First-principles data

| crystal | symmetry | system | functional | remark | formation energy [eV atom⁻¹] | experimental value |
|---|---|---|---|---|---|---|
| MgCu2 | Fd-3m | - | LDA | - | -0.15 | formation enthalpy -34.79 kJ/mol (powder, solution calorimetry in liquid aluminium) |
| Sc8CuAg3Al4 | Pm-3m | - | LDA | - | -0.37 | - |
| ReCoP | Pnma | - | MACE-MPA-0 (machine-learned potential) | - | -0.38 | - |
| GaAl3O6 | R3 | - | MACE-MPA-0 (machine-learned potential) | - | -2.87 | - |
| La2Ni2Ga3Al | Cmmm | - | PBE | - | -0.63 | - |
| AlInS3 | R3c | - | r²SCAN+rVV10 | - | -1.04 | - |
| β-BaZn2As2 | I4/mmm | - | AM05 | - | -0.66 | - |
| SrAlSn | P6_3/mmc | - | r2SCAN | - | -0.53 | - |
| ScAlO3 | R3c | - | LDA | - | -3.63 | - |
| CaAl2SnO6 | R-3 | - | PBE+D3(BJ) | doubtful: it includes the strain energy of another functional's geometry | -2.63 | - |
| Tl8C4Te2SeS | R3m | - | r²SCAN+D3(BJ)+SOC | doubtful: it includes the strain energy of another functional's geometry | 0.79 | - |
| Sn2Ge2TeS5 | P21 | - | optB88-vdW | doubtful: it includes the strain energy of another functional's geometry | -0.43 | - |
| r-BN | R3m | nanosheet, thickness 1 layer | LDA | - | -1.51 | - |
| Ta3Cl8 | - | nanosheet | PET-OMAD-S (machine-learned potential) | - | -1.31 | - |
| YOI | P4/nmm | - | vdW-DF-C09 | - | -3.17 | - |
| Sb4S3Se3 | Pmc2_1 | nanosheet, thickness 1 layer | PBE+D3(BJ) | - | -0.18 | - |
| rhombohedral Sb2Se3 | R-3m | - | LDA | doubtful: it includes the strain energy of another functional's geometry | -0.25 | Sb2Se3 (Pnma): formation enthalpy -30.5 kcal/mol (298 K, high-temperature calorimetry) |
| BaAg2O2 | I4_1/amd | - | PBE | doubtful: it includes the strain energy of another functional's geometry | -1.11 | - |
| TiOCl | Pmmn | nanosheet, thickness 1 layer | LDA | doubtful: it includes the strain energy of another functional's geometry | -2.63 | - |
| MgSn2GeO4 | - | sheet | MACE-MPA-0 (machine-learned potential) | - | -1.54 | - |
| Mn3CoPt2Ni2 | C2/m | - | SevenNet-0 (machine-learned potential) | doubtful: it relaxed to a cell whose proportions differ from the given one's by over 8% | -0.15 | - |
| chalcopyrite CdSnAs2 | I-42d | - | LDA | - | -0.09 | formation enthalpy -60.7 kJ/mol |
| SnSi5Ge3C3 | Pm | - | PBE | doubtful: it includes the strain energy of another functional's geometry | 0.29 | - |
| CdSnO2 | Cm | - | PBE | - | -1.12 | - |